DFT results

At the DFT-LDA level, tetragonal Pb3Zn2S5 in I-4m2 shows a volume of 26 Å³/atom.
At the hybrid DFT (HSE06) level, Ruddlesden-Popper Ba2ZrO4 in I4/mmm shows a volume of 17 Å³/atom. When it is measured, the volume is 17.16 Å³/atom (diffraction).